Simulation summary

## Ni2AuSn (Ama2, orthorhombic), 4 GPa
HSE06 hybrid DFT results
computed band gap: 0.00 eV

## Bi2TaAsO8 (P2/c, monoclinic)
DFT (PBEsol) results
computed band gap: 3.25 eV

## C28H16N2 (C2/c), +2.4% shear strain between [010] and [001]
HSE06+D3(BJ) results
computed band gap: 2.17 eV

## Cu2CdSiSe2Te2 (Fmm2, orthorhombic), biaxial ε∥ = -0.75%, (100) plane
DFT-LDA results
remark: doubtful: the gap is so narrow that the bands may be crossed or inverted
computed band gap: 0.11 eV

## C20Cl14N4 (P-1, triclinic), 3 GPa
TASK results
computed band gap: 1.54 eV

## CHN5O3 (Cc, monoclinic)
HSE06+D3 results
computed band gap: 4.85 eV

## SrAuAl2Ge (I4mm, tetragonal), 0.5 GPa
HSE06 hybrid DFT results
computed band gap: 0.00 eV

## tetragonal barium metatitanate (P4mm, tetragonal)
HSE06 hybrid DFT results
computed band gap: 3.35 eV
lab value: band gap 3.3 eV (perovskite, approximate)

## CdSnSTe (Cm, monoclinic), 4.5 GPa
r2SCAN meta-GGA results
computed band gap: 0.00 eV

## Si3NbO8 (Cmmm, orthorhombic)
HSE06 hybrid DFT results
computed band gap: 0.00 eV

## SrPdFeAs2 (F222, orthorhombic), +0.8% [001] uniaxial strain
DFT-LDA results
computed band gap: 0.00 eV

## Tl2NbO3F (I4mm, tetragonal), -1.5% [100] uniaxial strain
M06-2X results
computed band gap: 5.87 eV

## C28H32CdO9 (C2, monoclinic), 3 GPa
mBEEF results
computed band gap: 2.96 eV

## YBiC3N6 (Cm, monoclinic)
HSE06 hybrid DFT results
computed band gap: 2.75 eV

## C10F8 (P21/c, monoclinic)
TM results
computed band gap: 3.10 eV

## PbTiGeO5 (C2/c), at 4 GPa
HSE06 hybrid DFT results
computed band gap: 3.03 eV

## C13H11Br2N2Sb (Cm), -0.8% biaxial strain in the (001) plane
GW (G0W0@r2SCAN) results
computed band gap: 4.19 eV

## Sr3Zn (P4/mmm, tetragonal), biaxial ε∥ = +1%, (001) plane
HSE06 hybrid DFT results
computed band gap: 0.00 eV

## BaCaHf2O6 (Amm2, orthorhombic)
PBE0 results
computed band gap: 6.02 eV

## In3B2As2Sb3 (Cm, monoclinic)
vdW-DF2 results
computed band gap: 0.00 eV

## In5N2P2Sb (R3m, rhombohedral)
DFT (PBEsol) results
computed band gap: 0.00 eV

## Ti4VGa3 (I4/mmm, tetragonal)
PBEsol+SOC results
computed band gap: 0.00 eV

## Ba2IrRhNb2F2 (P-4m2, tetragonal), in the unit cell of Ba2IrRhSb2F2
vdW-DF3-opt2 results
computed band gap: 0.00 eV

## YbI2 (Pnma)
HSE06 hybrid DFT results
computed band gap: 3.31 eV

## antifluorite dimagnesium germanide (Fm-3m, cubic), +2% (111) biaxial strain, out-of-plane dimension fixed
HSE06 hybrid DFT results
computed band gap: 0.47 eV
lab value: unstrained Mg2Ge (Fm-3m): band gap 0.57 eV (0 K, indirect)

## Eu2STe (P4/mmm, tetragonal)
DFT (PBEsol) results
computed band gap: 0.00 eV

## Zr2V2C3 (C2/m, monoclinic)
PBEsol+DMFT results
computed band gap: 0.00 eV

## manganese monogermanide (P6/mmm, hexagonal), ferromagnetic order
AM05 results
computed band gap: 0.00 eV
lab value: MnGe (P213): band gap 0 eV (a metal, no gap)

## YAl3B4O12 (R32), at 16 GPa
evGW@r2SCAN results
computed band gap: 9.46 eV
lab value: YAl3B4O12 (R32) at ambient pressure: optical gap 7.5 eV (ultraviolet transmission cutoff)

## CH3Cl3Sn (Pnma), at 1 GPa
rVV10 results
computed band gap: 3.17 eV

## potassium cyanide (Cc, monoclinic), 1 GPa
DD-PBE0 results
computed band gap: 9.76 eV

## Pt5Ag (P4/mmm, tetragonal), biaxial ε∥ = +1.6%, (100) plane
rSCAN results
computed band gap: 0.00 eV